HSE06 predicts that a F-on-O substitution (site 1 of 2) in rhombohedral CaZn₂TeO₆ (R3, #146) (1 out of 24) has a calculated widest gap in the density of states around EF of 1.557 eV, a calculated gap between the highest occupied and lowest unoccupied levels of 1.351 eV, a total magnetic moment per cell of 1 Bohr magnetons and a largest single-site spin moment (m_max) of 0.189 Bohr magnetons.
HSE06 gives an Ag-on-Zn substitution in monoclinic Zn₂WO₄ (C2/c, #15) (1 out of 8) a calculated widest gap in the density of states around EF of 0.835 eV and a calculated gap between the highest occupied and lowest unoccupied levels of 0.000 eV.
r²SCAN gives a neutral interstitial Li atom in trigonal CsYCdBr₆ (P312, #149) (supercell of 27 atoms) (remark: doubtful: the cell's symmetry or starting geometry may have kept it from a lower structure) a calculated widest gap in the density of states around EF of 3.898 eV and a calculated gap between the highest occupied and lowest unoccupied levels of 0.000 eV.
GGA-PBEsol gives an As-on-O substitution (next to 2 Mo and 1 Zn) in hexagonal Zn₂Mo₃O₈ (P6₃mc, #186) (1 out of 16) (remark: doubtful: the cells may differ in a second way, such as a distortion that only some of them made, so their differences needn't come from the stated change) a calculated widest gap in the density of states around EF of 0.234 eV. As measured, undoped Zn2Mo3O8 (polar hexagonal A2Mo3O8 (kamiokite type), P63mc) has a band gap of 1.75 eV (single crystal, optical transmittance).
HSE06 gives tetragonal ordered In₀.₅Al₀.₅Sb (P-4m2, #115) a calculated widest gap in the density of states around EF of 1.139 eV and a calculated gap between the highest occupied and lowest unoccupied levels of 1.139 eV.
B1WC gives a neutral Se vacancy in monoclinic Sb₂OSSe (C2/m, #12) (supercell of 30 atoms) a calculated widest gap in the density of states around EF of 1.387 eV and a calculated gap between the highest occupied and lowest unoccupied levels of 1.387 eV.
HSE06 gives Na substituting for Ba (site 2 of 2) in Ba2ZnO3 (C2/c) (1 in 8) (remark: doubtful: the run may have ended in a false, metastable or unconverged electronic or spin state) a calculated widest gap in the density of states around EF of 3.603 eV and a calculated gap between the highest occupied and lowest unoccupied levels of 0.000 eV.
HSE06 predicts that Cd2Zn5S6Te (R3m) has a calculated widest gap in the density of states around EF of 1.024 eV and a calculated gap between the highest occupied and lowest unoccupied levels of 1.024 eV.
r²SCAN gives trigonal ScGaAl₄N₆ (P3m1, #156) a calculated widest gap in the density of states around EF of 3.124 eV and a calculated gap between the highest occupied and lowest unoccupied levels of 3.124 eV.
HSE06 predicts that an atomically thin sheet of VCdI₄ has a calculated widest gap in the density of states around EF of 2.436 eV, a calculated gap between the highest occupied and lowest unoccupied levels of 2.436 eV and a largest single-site spin moment (m_max) of 2.680 Bohr magnetons.
HSE06 predicts that a neutral N vacancy (site 2 of 6) in orthorhombic YSc₄AlN₆ (Pmm2, #25) (supercell of 48 atoms) has a calculated widest gap in the density of states around EF of 0.972 eV and a calculated gap between the highest occupied and lowest unoccupied levels of 0.000 eV.
optB88-vdW predicts that ZnGeO3 (Pnma) has a calculated widest gap in the density of states around EF of 2.167 eV and a calculated gap between the highest occupied and lowest unoccupied levels of 2.167 eV.
HSE06 gives NaBa3Ru2O9 (P63/mmc) (remark: not the ground state) a calculated widest gap in the density of states around EF of 1.464 eV, a calculated gap between the highest occupied and lowest unoccupied levels of 0.000 eV and a largest single-site spin moment (m_max) of 1.417 Bohr magnetons.
LC-ωPBE gives tiemannite (HgSe) a calculated widest gap in the density of states around EF of 4.689 eV and a calculated gap between the highest occupied and lowest unoccupied levels of 4.689 eV. As measured, it has a band gap of 0.0 eV (zero-gap material).
HSE06 predicts that Sc substituting for Ga in spinel ZnGa2O4 (Fd-3m) (1 in 8) has a calculated widest gap in the density of states around EF of 4.400 eV and a calculated gap between the highest occupied and lowest unoccupied levels of 4.400 eV.
r²SCAN predicts that a neutral Pb vacancy (site 2 of 3) in Pb6S5Te (P-3m1) (36-atom cell) (remark: doubtful: the moment doesn't fit the electron count, so bands are partly filled on this k-mesh) has a calculated widest gap in the density of states around EF of 0.909 eV and a calculated gap between the highest occupied and lowest unoccupied levels of 0.000 eV.
LDA+U gives a vanadium-on-U substitution in tetragonal Na₄UO₅ (I4/m, #87) (1 out of 4) a calculated widest gap in the density of states around EF of 2.583 eV and a calculated gap between the highest occupied and lowest unoccupied levels of 0.267 eV.
r2SCAN+rVV10 gives a neutral interstitial Cu atom in trigonal CsFeMo₂O₈ (P-3, #147) (supercell of 36 atoms) (remark: not the ground state) a calculated widest gap in the density of states around EF of 1.614 eV and a calculated gap between the highest occupied and lowest unoccupied levels of 0.015 eV.
DSH gives As substituting for W (5-fold site) in La2W2O9 (P-1) (1 in 4) a calculated widest gap in the density of states around EF of 4.148 eV, a calculated gap between the highest occupied and lowest unoccupied levels of 4.148 eV, a total magnetic moment per cell of 1 Bohr magnetons and a largest single-site spin moment (m_max) of 0.694 Bohr magnetons.
mBEEF gives In2Ga2SSe3 (P1) a calculated widest gap in the density of states around EF of 1.164 eV and a calculated gap between the highest occupied and lowest unoccupied levels of 1.164 eV.
DD-RSH-CAM predicts that a neutral C vacancy (next to 2 C) in monoclinic C₃Se₂Cl₄ (P2₁/m, #11) (supercell of 36 atoms) (remark: doubtful) has a calculated widest gap in the density of states around EF of 2.044 eV.
HISS predicts that monoclinic MgCdZn₂O₄ (P2/m, #10) has a calculated widest gap in the density of states around EF of 3.264 eV and a calculated gap between the highest occupied and lowest unoccupied levels of 3.264 eV.
HLE17 gives a N-on-O substitution in monoclinic Cs₂PuO₂Cl₄ (C2/m, #12) (doped with 25% nitrogen) (remark: doubtful: the cells may be in different spin or electronic states, so their differences needn't come from the stated change) a calculated widest gap in the density of states around EF of 1.452 eV and a calculated gap between the highest occupied and lowest unoccupied levels of 0.431 eV.
HSE03 predicts that a Nb-on-Zr substitution (site 1 of 2) in orthorhombic ordered Hf₀.₂₅Zr₀.₇₅O₂ (C222, #21) (1 out of 12) has a calculated widest gap in the density of states around EF of 3.697 eV, a calculated gap between the highest occupied and lowest unoccupied levels of 1.345 eV, a total magnetic moment per cell of 1 Bohr magnetons and a largest single-site spin moment (m_max) of 0.569 Bohr magnetons.
HSE06 gives AlPS3Se (P1) a calculated widest gap in the density of states around EF of 3.123 eV and a calculated gap between the highest occupied and lowest unoccupied levels of 3.123 eV.
HSE06 gives a neutral Rb antisite on the Ca site in tetragonal Rb₂CaMgBi₂ (P-4m2, #115) (supercell of 24 atoms) a calculated widest gap in the density of states around EF of 0.460 eV, a calculated gap between the highest occupied and lowest unoccupied levels of 0.000 eV, a total magnetic moment per cell of 1 Bohr magnetons and a largest single-site spin moment (m_max) of 0.147 Bohr magnetons.
HSE06 predicts that a neutral As vacancy (site 3 of 3) in InGa6P4As3 (Cm) (42-atom cell) (remark: doubtful) has a calculated widest gap in the density of states around EF of 0.472 eV, a total magnetic moment per cell of 1 Bohr magnetons and a largest single-site spin moment (m_max) of 0.128 Bohr magnetons.
r2SCAN0 gives monoclinic ordered Ga₂Se₁.₅Te₁.₅ (Cm, #8) a calculated widest gap in the density of states around EF of 2.488 eV and a calculated gap between the highest occupied and lowest unoccupied levels of 2.488 eV.
HSE12 predicts that hexagonal WO₃ (P6₃cm, #185) has a calculated widest gap in the density of states around EF of 3.617 eV and a calculated gap between the highest occupied and lowest unoccupied levels of 3.617 eV. In experiments on WO3 (P21/c), the band gap is 2.75 eV.
M06-SX predicts that a neutral Se vacancy (site 2 of 2) in orthorhombic ordered CdS₀.₅Se₀.₅ (Pmm2, #25) (supercell of 24 atoms) has a calculated widest gap in the density of states around EF of 1.531 eV and a calculated gap between the highest occupied and lowest unoccupied levels of 1.531 eV.
HSE06 predicts that V substituting for Al in WAlO4 (C2/m) (1 in 8) has a calculated widest gap in the density of states around EF of 2.092 eV, a calculated gap between the highest occupied and lowest unoccupied levels of 2.092 eV, a total magnetic moment per cell of 2 Bohr magnetons and a largest single-site spin moment (m_max) of 1.643 Bohr magnetons.
HSE06 predicts that a neutral Ga antisite on the Te site in a sheet of ordered GaTe₀.₅Se₀.₅ (supercell of 32 atoms) has a calculated widest gap in the density of states around EF of 0.674 eV, a calculated gap between the highest occupied and lowest unoccupied levels of 0.491 eV, a total magnetic moment per cell of 1 Bohr magnetons and a largest single-site spin moment (m_max) of 0.134 Bohr magnetons.